Simulation summary

crystal & space group & theory & remark & cell volume per atom [Å^3/atom] & measured \\
\hline
orthorhombic SnZnCdO4 & No. 74 & DFT-LDA & - & 12.4 & - \\
rhombohedral ScSbSeTe2 & No. 160 & PBE+D3(BJ) & - & 27.7 & - \\
cubic CdSr & No. 221 & DFT-LDA & - & 29.2 & volume 32.07 Å³/atom (diffraction) \\
orthorhombic Ru2WZr3Si3 & No. 38 & MACE-MPA-0 (machine-learned potential) & - & 16.3 & - \\
K3ZnHg2Sb3 & R32 & revPBE+D3(BJ) & - & 33.1 & - \\
rhombohedral NbK6SbSe8 & No. 146 & r²SCAN & - & 32.6 & - \\
tetragonal ZrHfGe2O8 & No. 82 & MACE-MPA-0 (machine-learned potential) & - & 10.7 & - \\
Li & Im-3m & GGA-PBE & - & 20.4 & volume 21.61 Å³/atom (293 K, diffraction) \\
Ti6BSi2 & P-62m & PET-OMAD-S (machine-learned potential) & - & 14.3 & volume 14.86 Å³/atom (diffraction) \\
rhombohedral Li3SbSe3 & No. 148 & GGA-PBEsol & - & 22.2 & - \\
orthorhombic Ta2HfSr3O9 & No. 65 & GGA-PBEsol & - & 13.2 & - \\
marcasite chromium diantimonide & - & SevenNet-0 (machine-learned potential) & not the ground state & 22.8 & volume 22.59 Å³/atom (diffraction) \\
monoclinic WTa4C5 & No. 12 & PET-OMat-S (machine-learned potential) & - & 11.1 & - \\
monoclinic AlAg3Cu2 & No. 10 & GGA-PBE & - & 15.4 & - \\
fluorite-type CuAl2 & - & GGA-PBEsol & - & 15.7 & CuAl2 (I4/mcm): volume 14.96 Å³/atom (diffraction) \\
monoclinic Al3Ga2B3N8 & No. 6 & PET-OMAD-S (machine-learned potential) & - & 8.8 & - \\
monoclinic Pd2GeSi & No. 8 & MACE-MPA-0 (machine-learned potential) & - & 15.5 & - \\
orthorhombic Cd3MgO4 & No. 38 & SCAN & - & 15.7 & - \\
wurtzite gallium phosphide & No. 186 & GFN1-xTB (tight binding) & - & 22.5 & GaP (F-43m): volume 20.24 Å³/atom (diffraction) \\
monoclinic B2NP & No. 8 & r2SCAN+D3(BJ) & - & 9.6 & - \\
rhombohedral Al2GaScO6 & No. 146 & SevenNet-0 (machine-learned potential) & - & 10.1 & - \\
germanium & - & GFN1-xTB (tight binding) & - & 24.4 & volume 22.64 Å³/atom (298 K, diffraction) \\
ZnSiN2 & R-3m & MACE-MPA-0 (machine-learned potential) & - & 8.9 & - \\
hexagonal titanium monosulfide & No. 194 & PET-OMAD-S (machine-learned potential) & - & 14.3 & volume 15.18 Å³/atom (diffraction) \\